## orthorhombic AlN (Fmm2)
HSE06 hybrid DFT results
calculated smallest direct gap: 3.145 eV
experiment: AlN (F-43m): smallest direct gap = 5.93 eV (film, spectroscopic ellipsometry)